Simulation summary

crystal	space group	system	method	remark	atomic volume [Å³ per atom]	expt.
CrMnPGe	#8	-1% uniaxial strain along [100]	MACE-MPA-0 (machine-learned potential)	doubtful: it relaxed to a cell whose proportions differ from the given one's by over 8%	12.9	-
Ge2Bi2Te5	#8	+1% biaxial strain in the (010) plane	PET-OMAD-S (machine-learned potential)	-	31.9	-
Mn5Si3-type Y5Si3	-	-1.5% uniaxial strain along [0001]	GGA-PBEsol	-	23.6	-
Sn5C3	Cm	-	r²SCAN	-	20.4	-
Co2GeSi	#4	+2% biaxial strain in the (001) plane	PET-OMAD-S+D3(BJ) (machine-learned potential)	-	11.1	-
Ni4B3	C2/c	+2% biaxial strain in the (100) plane	CHGNet 0.3.0 (machine-learned potential)	-	8.7	unstrained Ni4B3 (C2/c): volume = 8.52 Å³/atom (diffraction)
RuNiTi2	#123	-	PET-OMat-S (machine-learned potential)	-	14.1	-
Ta2InSnS4	#187	+0.75% uniaxial strain along [0001]	PET-OMat-S (machine-learned potential)	-	21.6	-
Nb2Al3C4	#194	-	r²SCAN	-	11.2	-
RePd9	#187	-	PET-OMat-S (machine-learned potential)	-	15.3	-
In4GaSb5	#8	-	DFT-LDA	-	32.8	-
eta2-AlCu	C2/m	+4.5% uniaxial strain along [001]	GGA-PBE	-	14.6	unstrained AlCu (C2/m): volume = 14.03 Å³/atom (diffraction)
zirconium tin carbide MAX phase	-	-	PET-OMat-S (machine-learned potential)	-	18.2	-
orthorhombic platinum silicide	#62	+2% biaxial strain in the (001) plane	DFT-LDA	-	15.1	unstrained PtSi (Pnma): volume = 14.95 Å³/atom (diffraction)
Hg2Zn2SeSTe2	#25	-	PET-OMAD-S (machine-learned potential)	-	27.3	-
CdZnS2	#160	-	PBE+D3(BJ)	-	22.1	-
TaMoRuCo	#47	-	MACE-MPA-0 (machine-learned potential)	-	14.6	-
GeSi2O6	#21	-0.5% biaxial strain in the (001) plane	GGA-PBEsol	-	14.6	-
Au4HfS4	#121	-	GGA-PBE	-	23.3	-
fcc iron	#225	-	revPBE	not the ground state	11.0	volume = 11.89 Å³/atom (diffraction)
ilmenite-type ZnSiO3	R-3	-	MACE-MPA-0 (machine-learned potential)	-	9.3	ZnSiO3 (C2/c): volume = 11.05 Å³/atom (diffraction)
Pb2HfTiO6	#160	+1% biaxial strain in the (11-20) plane	GGA-PBEsol	-	13.3	-
MgScSe2I	#119	-	PET-OMAD-S+D3(BJ) (machine-learned potential)	-	27.7	-
Ge2Ga2S5	#164	-	DFT-LDA	-	18.2	-